Calculated properties

formula	symmetry	case	theory	calculated energy band gap [eV]	expt.
ZnO2	Pa-3	+2% uniaxial strain along [110]	DFT (PBEsol)	2.15	ZnO2 (Pa-3): band gap = 4.6 eV (nanostructure, optical absorption)